- Cd$_{2}$AsCl$_{2}$ in P2$_{1}$/c: r²SCAN volume 26 Å³/atom; vs experimental value: volume = 25.63 Å³/atom (diffraction)
- Hg$_{2}$SrF$_{6}$ in P-3m1: r²SCAN volume 15 Å³/atom
- Ba2Sb in I4/mmm: r²SCAN volume 44 Å³/atom
- CoKO$_{2}$ in I-42d: r2SCAN+U volume 15 Å³/atom; vs experimental value: CoKO2 (P4/nmm): volume = 14.36 Å³/atom (diffraction)
- LaGeI in R-3m: vdW-DF-cx volume 32 Å³/atom
- SrRaO$_{2}$ in Fd-3m: r²SCAN volume 20 Å³/atom
- SnGa$_{2}$Pd$_{2}$Mg in R3m: LDA volume 18 Å³/atom
- ThCr2Si2-type Co$_{2}$LaP$_{2}$: r²SCAN volume 16 Å³/atom
- SrIr2Si2 in I4/mmm: r²SCAN volume 18 Å³/atom
- CaTlCl$_{3}$ in Cmcm: r2SCAN+rVV10 volume 28 Å³/atom
- AlGa$_{4}$CoTi in P4/mmm: BEEF-vdW volume 16 Å³/atom
- PtRuHo$_{2}$ in P2$_{1}$/m: r²SCAN volume 22 Å³/atom
- ZnSbO2Cl in P4mm: r2SCAN+D4 volume 17 Å³/atom
- Y3AsO6 in P-1: r2SCAN+rVV10 volume 15 Å³/atom
- VZrSi in I4/mmm: r²SCAN volume 16 Å³/atom; vs experimental value: VZrSi (P4/nmm): volume = 16.41 Å³/atom (diffraction)
- CsY2CuS4 in Cmcm: r²SCAN volume 24 Å³/atom